formula; symmetry; system; lab value; functional; remark; result
ordered Sn0.2Si0.8C; P3m1; +3.38% [1-100]/[11-20] shear strain; -; HSE06@PBE; -; calculated band gap 1.45 eV
NiIn2; P-3m1; -; -; GGA-PBEsol; -; formation energy 0.05 eV per atom
ordered MoS0.25Se1.5Te0.25; Pm; -; -; PBE+D3(BJ); -; calculated band gap 0.59 eV
Zn4Se3O; Cm; -; -; GGA-PBEsol; -; volume 19.4 Å³ per atom
In2GaSb3; P3m1; +4.5% equibiaxial strain in (10-10); -; GGA-PBEsol; -; volume 34.5 Å³ per atom
Mg2Cd; Fm-3m; -; -; GGA-PBEsol; doubtful; "mean distance to the nearest neighbour 2.888 Å; mean distance from the Cd site to its 8 nearest neighbours 2.888 Å"
VTi2NiSi4; Pm; -; -; GGA-PBE; -; formation energy -0.46 eV per atom
MnGa2SiO6; P-6m2; -; -; DFT-LDA; -; magnetic moment 0.42 μB per atom
ordered Sn0.2Ge0.4Si0.4; Cm; -1% equibiaxial strain in (100); -; GGA-PBEsol; -; volume 23.4 Å³ per atom
hexagonal diamond silicon; P63/mmc; [1-100] axis strained by +1%, remaining dimensions unchanged; -; GGA-PBEsol; -; "energy relative to the unstrained cell 1.098 meV/atom; uniaxial stress, positive in tension 1.824 GPa"
VPt3; Pm-3m; -0.5% biaxial strain in the (111) plane; -; WC; doubtful; mean Fermi velocity 2.566 10⁵ m/s
CaCdSn6S8; P-42m; on the lattice of CaCdZn6S8; -; r²SCAN; -; "mean distance to the nearest neighbour 2.383 Å; mean distance from the Sn site to its 4 nearest neighbours 2.413 Å"
Hf2ZrSnO8; P1; uniaxial strain ε = +0.8% along [001]; -; vdW-DF-C09; -; volume 11.8 Å³ per atom
wurtzite zinc oxide; P63mc; -; volume 11.90 Å³/atom (293 K, diffraction); GGA-PBE; -; volume 12.4 Å³ per atom
Au2GeS3; Imm2; -; -; SCAN; -; volume 22.5 Å³ per atom
ordered ZnS0.5Se0.5; Cm; -0.5% equibiaxial strain in (100); -; Stillinger-Weber (force field); -; volume 21.3 Å³ per atom